Task: estimate the PET-OMat-S (machine-learned potential) result for ScRhPdCu (Pmmm) (remark: without LO-TO splitting).
Answer: top zone-centre optical mode 231 1/cm

Q: What does HSE06 give for CaInGeH (P3m1)?
A: The calculated bandgap is 0.91 eV.

Q: What does r²SCAN give for HfSn₃O₈ (P4̄m2) (-1% uniaxial strain along [001])?
A: The lattice constant a is 3.991 angstrom, the cell length c is 10.31 angstrom, the ρ_calc is 6.698 g/cm3, the average distance from each atom to its closest neighbor is 2.054 angstrom, the shortest Hf–neighbor distance in the first coordination shell is 2.065 angstrom and the longest Hf bond length in the first coordination shell is 2.128 angstrom.

Q: What does r²SCAN give for Ca₂VNi₂ (C2/m)?
A: The DOS within ~0.4 eV of EF is 0.677 states/eV per atom, the GH is 24.26 GPa, the isotropic Young's modulus in the Voigt–Reuss–Hill (VRH) scheme is 64.57 GPa, the highest zone-center phonon frequency of the computed cell is 239.2 1/cm, the largest local spin magnetic moment μ_spin is 2.082 Bohr magnetons and the ν (Hill average) is 0.331.

Task: estimate the r²SCAN result for Ta₂Ru₃IrAl₂ (P4mm).
Answer: cell volume per atom 14.6 Å3/atom

Task: estimate the r²SCAN result for tetragonal PdO (P42/mmc) (+2% uniaxial strain along [001]).
Answer: average strain perpendicular to the loading direction -0.926 %

Q: What does PBEsol give for HfSe (P-6m2) (on the lattice of TiSe)?
A: The frequency of the lowest Γ-point optical mode (negative values denote imaginary frequencies) is 270.7 1/cm.

Q: What does LAK give for Ba₂ScTaO₆ (P4/mmm) (remark: doubtful)?
A: The direction-averaged hole mass mh (harmonic mean) is 0.891 m_e.

Task: estimate the HSE06 result for Ta4WCr (P4/mmm).
Answer: enthalpy of formation 0.10 eV atom⁻¹

Task: estimate the BEEF-vdW result for SrMg₃S₄ (Cmmm).
Answer: frequency of the lowest Γ-point optical mode (negative values denote imaginary frequencies) 79.38 1/cm

Task: estimate the vdW-DF result for NaSnCl3 (R3c).
Answer: enthalpy of formation -1.67 eV atom⁻¹

Task: estimate the PBEsol result for Zr2Fe2Al (Immm) (-1.5% uniaxial strain along [100]).
Answer: cell volume per atom 15.7 Å3/atom

Experimentally, MgB2 (P6/mmm) has a plasma energy of 6.3 eV (in the basal plane, 295 K, ellipsometry and reflectivity) and a plasma energy of 6.3 eV (roughly, along c, from the spectral weight below 1.7 eV, at room temperature, by ellipsometry and reflectivity, on a single crystal).
Task: estimate the PBEsol result for hexagonal MgB₂.
Answer: DOS within ~0.4 eV of EF 0.228 states/eV per atom, unscreened plasma energy averaged over polarisation directions 7.112 eV, intraband plasma energy for polarisation parallel to the basal plane 7.242 eV, Drude plasma frequency for light polarized along c 6.845 eV, ρ × λ (directional average) 8.988 10⁻¹⁶ Ω m² and product of resistivity and electron mean free path in the ab plane 8.389 10⁻¹⁶ Ω m²

Q: What does PBEsol give for InGa3BSb5 (R3m)?
A: The enthalpy of formation is 0.11 eV atom⁻¹.

Task: estimate the r²SCAN result for CaBiBS₄ (C2/m) (remark: doubtful).
Answer: direction-averaged hole mass mh (harmonic mean) 0.657 m_e

Q: What does r²SCAN give for PtIrGe₂ (Pmc2₁)?
A: The DOS within ~0.2 eV of EF is 0.143 states/eV per atom.

Q: What does r²SCAN+SOC give for MgPd2Zn3 (P6/mmm)?
A: The cell volume per atom is 16.0 Å3/atom.

Task: estimate the HSE06 result for MoNi₂ (Cmcm) (on the lattice of MoRh2).
Answer: DOS within ~0.2 eV of EF 0.650 states/eV per atom

Q: What does r²SCAN give for ordered FrAu₃Se₀.₅S₁.₅ (Cm)?
A: The enthalpy of formation is -0.55 eV atom⁻¹.

Q: What does HSE12 give for ordered Sr₀.₅Ca₀.₅O (I4₁/amd)?
A: The calculated minimum direct band gap is 5.479 eV.

Q: What does PBEsol give for Ba₂CaSb₂ (P3̄m1)?
A: The enthalpy of formation is -0.96 eV atom⁻¹.

Q: What does SevenNet-l3i5 (machine-learned potential) give for Au₄Pd₃ (I4/mmm)?
A: The frequency of the lowest Γ-point optical mode (negative values denote imaginary frequencies) is 36.58 1/cm.

Task: estimate the r²SCAN+D3(BJ) result for NO₂ (Im3̄) (at 1 GPa).
Answer: frequency of the lowest Γ-point optical mode (negative values denote imaginary frequencies) 72.73 1/cm

When unstrained SnSb2Te4 (rhombohedral septuple-layer, R-3m) is measured, the highest zone-centre phonon is 162.4 cm⁻¹ (single crystal, 300 K, Raman).
Task: estimate the rVV10 result for SnSb₂Te₄ (R3̄m) (-1.5% uniaxial strain along [1-100], other dimensions held) (remark: without LO-TO splitting).
Answer: top zone-centre optical mode 156 1/cm

Q: What does r²SCANh give for ordered Ge₀.₂₅Si₀.₇₅ (P4̄m2) (+2.4% uniaxial strain along [100])?
A: The calculated minimum direct band gap is 0.947 eV.

Task: estimate the vdW-DF3-opt1 result for BaSrCuO2Se (I4/mmm).
Answer: DOS within ~0.4 eV of EF 0.344 states/eV per atom

Q: What does r²SCAN+D3(BJ) give for Cs2RbWCl6 (Fm-3m)?
A: The cell volume per atom is 32.1 Å3/atom.

Task: estimate the PBEsol+DMFT result for ScAlRu₂ (Fm3̄m).
Answer: largest long-lived d-shell local moment in the paramagnetic state 0.130 Bohr magnetons, largest instantaneous d-shell magnetic moment 1.440 Bohr magnetons and QP mass enhancement 1.162

Measurements on AgInTe2 (I-42d) find a formation enthalpy of -115.1 kJ/mol (powder, 298 K, solid-state EMF at 420-489 K).
Q: What does PET-MAD-S 1.6 (machine-learned potential) give for AgInTe2 (I-42d)?
A: The enthalpy of formation is -0.38 eV atom⁻¹.

Q: What does HSE06 give for AuGeAs (C2)?
A: The cell volume per atom is 21.8 Å3/atom.

Task: estimate the r²SCAN result for Ti₃InN (Pmmm) (on the lattice of Zr3InN).
Answer: DOS within ~0.2 eV of EF 0.775 states/eV per atom, unscreened plasma energy averaged over polarisation directions 2.674 eV and ρ × λ (directional average) 19.39 10⁻¹⁶ Ω m²

Q: What does r²SCAN give for B₂Al₄P₅As (P3m1) (+1.5% biaxial strain in the (0001) plane, other dimensions held)?
A: The frequency of the lowest Γ-point optical mode (negative values denote imaginary frequencies) is 63.63 1/cm.